At the GGA-PBEsol level, a (100) slab of As$_{2}$CaCoNi (I$\bar{4}$m2, #119) (8.0 Å film) shows a calculated VBM–CBM gap of 0.0 eV.
According to HSE06@PBE, BN (P-6m2) has a calculated VBM–CBM gap of 5.6 eV. In experiments on it, the optical gap is 6.04 eV (deep-UV cryogenic micro-photoluminescence of the exciton).